crystal, symmetry, system, method, remark, result, observed
rhombohedral NaSc(SO4)2, R3, -, r2SCAN+rVV10, -, calculated density 2.36 g/cm3; atomisation energy per atom 5.03 eV atom⁻¹, -
hexagonal YZnAl, P6_3mc, -, "phonons alone in PBEsol, at 300 K", -, electronic mean free path ℓ at room temperature 23.1 nm, -
hexagonal lithium cadmium borate, -, -, PBE0, -, electronic band gap at the PBE0 level 4.63 eV, -
trigonal Ti7C3O5, P3m1, -, "r2SCAN+rVV10, from the Fermi surface", -, mean plasma frequency 3.51 eV, -
chalcopyrite zinc germanium arsenide, -, -, r2SCAN+rVV10, -, conduction-band density of states effective mass 0.05 m₀; minimum directional electron effective mass 0.05 m₀; electron effective mass in the heaviest direction 0.06 m₀; CB to CB+1 separation ΔE at the CBM k-point 0.75 eV; valence-band DOS effective mass 0.41 m₀; minimum eigenvalue of the hole effective-mass tensor 0.26 m₀, hole mass 0.4 m_e (chalcopyrite)
cubic Ba2OsH6, Fm-3m, -, r2SCAN+D3, -, calculated density 6.09 g/cm3; decomposition energy (negative if stable) -210 meV atom⁻¹, -
In2Te5(I), Cc, -, HSE06, -, calculated VBM–CBM gap 1.35 eV, -
monoclinic Rb3CuAg2P2, C2/m, temperature: 300, r2SCAN, -, "four-phonon contribution to the total scattering rate of heat-carrying phonons at room temperature (BTE, r2SCAN) 23 %; phonon mean free path at 50% cumulative lattice thermal conductivity at room temperature (BTE, r2SCAN) 10.0 nm", -
tetragonal KCu2S2, I4/mmm, -, r2SCAN, -, minimum plasma frequency over all directions 1.35 eV; maximum plasma frequency over all directions 2.99 eV; v_F (rms) 2.84 10⁵ m/s; resistivity–MFP product 21.9 10⁻¹⁶ Ω m²; ρλ figure of merit along the optimum axis 16.1 10⁻¹⁶ Ω m²; ρλ along the worst axis 78.1 10⁻¹⁶ Ω m², -
rhombohedral Zr2PCl2, R-3m, -, optB86b-vdW, -, calculated VBM–CBM gap 0.00 eV, -
tetragonal CaCuGa3, I4mm, -, r2SCAN, -, "solar absorptance of a flat surface 35 %; plasmonic FOM (−Re ε/Im ε) at 800 nm 0.06; R at 800 nm 59 %; light transmittance τ_v of a layer of thickness 10 nm under daylight illumination 25 %; ΔR between polarizations at 800 nm 11 points; ω_p,mid/ω_p,max (principal values) 1", -
orthorhombic Ca2HgN, Cmcm, -, r2SCAN+rVV10, -, calculated density 5.84 g/cm3; decomposition energy (negative if stable) -27 meV atom⁻¹; atomisation energy per atom 3.35 eV atom⁻¹; density of states at the Fermi level 0.41 per eV per atom, -
tetragonal RbTlBr4, I4_1/a, -, r2SCAN, -, calculated VBM–CBM gap 2.17 eV, -
Cd2Ta2O6Se, Fd-3m, -, r2SCAN, -, mean atomic volume 14.2 Å³ per atom, -
hexagonal YCo4B, P6/mmm, -, r2SCAN, -, ΔH_f -0.20 eV atom⁻¹, -
triclinic MoTeO6, P-1, -, r2SCAN, -, calculated density 5.49 g/cm3; decomposition energy (negative if stable) 22 meV atom⁻¹; atomisation energy per atom 4.60 eV atom⁻¹, -
tetragonal RbK3BH4, P-4m2, -, "phonons alone in r2SCAN, at 300 K", -, r2SCAN electron mean free path at room temperature 25.8 nm, -
K2SiF6, P-3m1, -, r2SCAN, -, mean atomic volume 13.3 Å³ per atom, "K2SiF6 (Fm-3m): volume 14.95 Å³/atom (298 K, diffraction)"
rhombohedral YAgSe2, R-3m, -, r2SCAN+rVV10, -, net magnetic moment μ 0.00 μB/atom, -
Mg2VN3, Cmc21, -, "r2SCAN with independent particles and HSE06's gap, where absorption reaches 1 per μm", "by direct transitions alone, 0.38 eV above the indirect gap", threshold energy hν for an absorption coefficient of 1 per micron 3.44 eV, -
triclinic CuNbCl6, P1, -, HSE06, -, calculated direct band gap 2.01 eV, -
rhombohedral Hf3ZrO4Se4, R3, -, "r2SCAN with independent particles and HSE06's gap, where absorption reaches 1 per μm", "by direct transitions alone, 0.72 eV above the indirect gap", threshold energy hν for an absorption coefficient of 1 per micron 3.81 eV, -
rhombohedral Ca2SbI, R-3m, -, r2SCAN+rVV10, -, calculated density 4.00 g/cm3; decomposition energy (negative if stable) 14 meV atom⁻¹; atomisation energy per atom 3.65 eV atom⁻¹, -
rhombohedral NiHfS2Br2, R-3m, -, r2SCAN+rVV10, -, ΔH_f -1.25 eV atom⁻¹, -
tetragonal Be2GeO4, I-42d, -, HSE06, -, net magnetic moment μ 0.00 μB/atom, -
InSn2Cl5, Aea2, -, r2SCAN+rVV10, -, calculated density 3.65 g/cm3; decomposition energy (negative if stable) 58 meV atom⁻¹; atomisation energy per atom 3.15 eV atom⁻¹, -
rhombohedral LiBiSe2, R-3m, -, DD-r2SCANH with spin-orbit coupling, -, calculated VBM–CBM gap 0.97 eV, -
cubic ErMg3, Fm-3m, -, r2SCAN, -, calculated density 4.17 g/cm3; density of states at the Fermi level 0.47 per eV per atom, -
Mg4H7F, Cm, -, HSE06, -, calculated VBM–CBM gap 5.70 eV, -
orthorhombic AgAuH2S2, Cmme, -, r2SCAN+D4, -, net magnetic moment μ 0.00 μB/atom, -
tetragonal SrLaON, P4/mmm, -, HSE06, -, calculated VBM–CBM gap 1.13 eV, -
YCo4B4, P42/nmc, -, r2SCAN, -, bandwidth of hyperbolic dispersion 0.00 eV; C* 7; lightness index L* 81; a* (redness/greenness) -2; b* 6; smallest eigenvalue of the plasma frequency tensor 1.42 eV, -